First-principles data

Compound  Space group  Case  Method  Remark  Result  measured
monoclinic NiWO4  P2/c  +3% uniaxial strain along [100]  r2SCAN+rVV10  not the ground state  largest spin moment on one atom 1.653 μB  unstrained NiWO4 (P2/c): ordered moment = 2.25 μB (single crystal, for Ni, single-crystal neutron diffraction)
B2 NdCd  -  +2% biaxial strain in the (110) plane, other dimensions held  DFT (PBEsol)  -  calculated band gap 0.0 eV  -
cubic Ni3Al  Pm-3m  on the lattice of Ni3Sb  DFT (PBE)  -  magnetic moment 0.2 μB per atom  unstrained Ni3Al (L12, Pm-3m): saturation moment per atom = 0.0575 μB
marcasite-type RuSb2  Pnnm  -1.5% biaxial strain in the (100) plane  PET-OMat-S (machine-learned potential)  -  energy relative to the unstrained cell 5.959 meV/atom; mean in-plane stress, positive in tension -2.952 GPa  -
tetragonal ordered CdS0.6Se0.4  I-4m2  -  HSE06 hybrid DFT  -  calculated smallest direct gap 1.857 eV  -
TiTaC2  P4/mmm  -  DFT (PBEsol)  -  formation energy -0.9 eV per atom  -
cubic Ti4Co7Ge6  Im-3m  -  DFT (PBE)  -  formation energy -0.5 eV per atom  -
tetragonal Cu4CdZnSn2S8  P-42m  -0.5% biaxial strain in the (001) plane  DFT (PBEsol)  -  energy relative to the unstrained cell 0.294 meV/atom; mean in-plane stress, positive in tension -0.414 GPa  -